1. germanium monosulfide (GeS) (R3m): rev-vdW-DF2 volume per atom 20 Å³/atom; vs measured: GeS (Pnma): volume 20.48 Å³/atom (diffraction)
2. Mo3CrS4Se4 (P3m1), +1.6% [11-20] uniaxial strain: GFN1-xTB (tight binding) (remark: doubtful: it relaxed to a cell whose proportions differ from the given one's by over 8%) elastic strain energy 1.537 meV/atom, uniaxial stress (tension positive) 1.721 GPa